Simulation summary

* NiAl8MoTa2 (No. 156): SOGGA calculated band gap 0.00 eV
* PdCo2RhO6 (R3), R3 order with 75% unlike pairs: DFT (r2SCAN) calculated band gap 0.00 eV
* Sn2Sr3GeF18 (No. 155): vdW-DF2 calculated band gap 5.48 eV
* Sn2Pb2AsSb3 (No. 12): HSE12s calculated band gap 0.00 eV
* Ti2ZnTe4 (No. 12): hybrid DFT (HSE06) calculated band gap 0.00 eV
* VHf4C2N3 (No. 107): PBEsol+DMFT calculated band gap 0.00 eV
* Cd2PbSe2Te (No. 156): DFT (LDA) calculated band gap 0.00 eV
* Zr4SnC2Se (P-6m2), -1.5% biaxial strain in the (0001) plane: DFT-PBEsol calculated band gap 0.00 eV
* Al3Ga4As7 (No. 146): DFT (r2SCAN) calculated band gap 1.64 eV
* LaBr3 (No. 63), using the NdBr3 cell parameters: HSE06+D3(BJ) calculated band gap 3.60 eV; vs expt.: unstrained LaBr3 (P63/m): optical gap 5.4 eV (10 K, synchrotron luminescence excitation spectra)
* YCsO2 (No. 194), at p = 10 GPa: hybrid DFT (HSE06) calculated band gap 4.22 eV
* ZrS2 (No. 186), biaxially strained by -0.5% in the (0001) plane: HSE06+D3 calculated band gap 1.89 eV; vs expt.: unstrained ZrS2 (P-3m1): band gap 1.82 eV
* Sn2Ir2Mg (No. 164): HSE12s calculated band gap 0.00 eV
* C10H12P2O4 (P-1): HISS+SOC calculated band gap 5.20 eV
* C10H8N2S2 (P21/c): LC-ωPBE calculated band gap 8.59 eV
* ScV2 (P6/mmm), +2% biaxial strain in the (0001) plane: PBEsol+DMFT calculated band gap 0.00 eV
* GeSe (No. 194), biaxially strained by +2.4% in the (10-10) plane: hybrid DFT (HSE06) calculated band gap 0.00 eV; vs expt.: unstrained GeSe (orthorhombic, Pnma): band gap 1.16 eV
* Al2WTi2 (No. 12), at p = 5 GPa: hybrid DFT (HSE06) calculated band gap 0.00 eV
* Chevrel-phase Mo3S4: GAM calculated band gap 0.00 eV; vs expt.: band gap 0 eV (Mo6PbS8 type, a metal, no gap)
* V2NbSi (No. 40): HISS+SOC calculated band gap 0.00 eV
* C3S8 (No. 2): HSE06+D3 calculated band gap 2.51 eV
* MgYAsO (No. 129): DFT-PBEsol calculated band gap 1.04 eV
* In2NiYb (No. 63), under uniaxial strain of -2% in the [010] direction: HSE12s calculated band gap 0.00 eV
* C14H16Cl2N2O6 (P-1), at 1.5 GPa: r2SCAN+D3(BJ) calculated band gap 1.60 eV